Simulation summary

In experiments on ZrPbO3 (Amm2), a = 4.134, b = 5.89, c = 5.897 Å (diffraction, on the paper's own axes). In experiments on ZrPbO3 (Pbam), the density is 8.3 g/cm³.
Task: estimate the GGA-PBE result for ZrPbO$_{3}$ (Amm2).
Answer: a 4.153 Å, b 5.914 Å, unit-cell edge length c 6.067 Å, theoretical density 7.720 g cm⁻³, ⟨d$_{NN}$⟩ 2.104 Å and min. NN distance for Pb 2.366 Å

Task: estimate the PBE+D3(BJ) result for AlBN$_{2}$ (Imm2) (ε_[010] = +0.8%, uniaxial).
Answer: strain energy 0.065 meV atom⁻¹ and uniaxial tensile stress (negative in compression) 0.281 GPa

Q: What does DFT-LDA give for Ga3AlO6 (Cm) (+2% uniaxial strain along [001], other dimensions held)?
A: The strain energy is 4.343 meV atom⁻¹ and the uniaxial tensile stress (negative in compression) is 6.875 GPa.

Task: estimate the rev-vdW-DF2 result for WHfSe2Te2 (P-6m2) (on the lattice of WMoSe2Te2).
Answer: ⟨d$_{NN}$⟩ 2.678 Å and average of the 6 shortest interatomic distances from the Hf site 2.634 Å

Task: estimate the GGA-PBE result for ZnTe (Cmcm) (lattice fixed to that of MnTe) (remark: doubtful).
Answer: near-Fermi-level density of states (DOS, window half-width ≈ 0.4 eV) 0.238 states/eV per atom

Q: What does GGA-PBE give for ordered Sn$_{1.5}$Ge$_{0.5}$C (I$\bar{4}$m2) (ε_[110] = -2%, uniaxial)?
A: The average volume per atom is 20.8 Å^3/atom.

Q: What does MACE-MPA-0 (machine-learned potential) give for Al$_{2}$GaInO$_{6}$ (R3)?
A: The elastic constant C$_{44}$ is 89.44 GPa, the Hill-averaged Poisson ratio is 0.281, the longitudinal sound velocity v$_{l}$ (polycrystalline) is 7.618 km/s, the transverse sound velocity v$_{t}$ of the polycrystalline aggregate is 4.203 km/s and the Debye temperature from elastic constants is 647.9 K.

Q: What does GGA-PBEsol give for CuCs$_{3}$O (P6$_{3}$/mmc) (ε_[1$\bar{1}$00] = -0.5%, uniaxial)?
A: The calculated min. direct gap is 1.587 eV.

Task: estimate the GGA-PBEsol result for ZrNb$_{5}$N$_{6}$ (P$\bar{3}$m1).
Answer: near-Fermi-level density of states (DOS, window half-width ≈ 0.4 eV) 0.452 states/eV per atom

Q: What does HSE06@PBE give for Al$_{5}$GaN$_{6}$ (R32)?
A: The calculated E$_{g}$ is 3.99 eV.

Q: What does HSE give for SnGeSi$_{2}$O$_{8}$ (Cmmm)?
A: The calculated E$_{g}$ is 4.45 eV.

Task: estimate the GGA-PBE result for Mg$_{2}$NaKAs$_{2}$ (P4mm) ((100)-plane biaxial strain: +3%).
Answer: average electron effective mass 0.11 m0

Q: What does GGA-PBEsol give for TaGe (P6$_{3}$/mmc)?
A: The average volume per atom is 21.6 Å^3/atom.

Task: estimate the SevenNet-0 (machine-learned potential) result for VNbTi$_{2}$S$_{8}$ (Pmmm) ([010]–[100] shear strain: +1.5%).
Answer: strain energy 0.512 meV atom⁻¹ and σ$_{shear}$ 0.557 GPa

Task: estimate the r²SCAN result for Si$_{2}$CGe (P$\bar{4}$m2).
Answer: formation enthalpy 0.29 eV atom⁻¹

Q: What does SevenNet-0+D3(BJ) (machine-learned potential) give for RbLiBi2O4 (C2)?
A: The G$_{Hill}$ is 12.28 GPa, the modulus of elasticity (Hill average) is 31.29 GPa, the Hill-averaged Poisson ratio is 0.274, the longitudinal sound velocity v$_{l}$ (polycrystalline) is 2.528 km/s, the transverse sound velocity v$_{t}$ of the polycrystalline aggregate is 1.411 km/s and the Debye temperature from elastic constants is 174.3 K.

Task: estimate the HSE06@PBE result for Sr2HfZrO6 (P4/mmm) (at 10 GPa).
Answer: calculated min. direct gap 5.724 eV

Task: estimate the r²SCAN+rVV10 result for Sn$_{6}$SSe$_{3}$Te$_{2}$ (C2/m).
Answer: formation enthalpy -0.38 eV atom⁻¹

Q: What does DFT-LDA give for Ca$_{3}$BN$_{2}$Br$_{3}$ (R32) (remark: doubtful: it includes the strain energy of another functional's geometry)?
A: The formation enthalpy is -2.04 eV atom⁻¹.

Task: estimate the DFT-LDA result for Li3Ga (Fm-3m) (+1% uniaxial strain along [111]).
Answer: near-Fermi-level density of states (DOS, window half-width ≈ 0.2 eV) 0.409 states/eV per atom and average v$_{F}$ 7.891 10⁵ m/s

Task: estimate the DFT-LDA result for Pt$_{3}$PbS$_{4}$Se$_{4}$ (P2/m) (remark: doubtful: it includes the strain energy of another functional's geometry).
Answer: formation enthalpy -0.33 eV atom⁻¹

Q: What does DFT-LDA give for Ge$_{2}$Ga$_{2}$Te$_{5}$ (P$\bar{3}$m1)?
A: The average volume per atom is 25.8 Å^3/atom.

Q: What does PET-MAD-S 1.6+D3(BJ) (machine-learned potential) give for HfZr3O8 (Pmm2) (-0.8% biaxial strain in the (100) plane)?
A: The strain energy is 1.383 meV atom⁻¹ and the mean in-plane stress σ$_{∥}$ (positive = tensile) is -2.559 GPa.

Task: estimate the r²SCAN+rVV10 result for TaZrSi$_{2}$ (P4/mmm).
Answer: near-Fermi-level density of states (DOS, window half-width ≈ 0.2 eV) 0.483 states/eV per atom and average v$_{F}$ 5.008 10⁵ m/s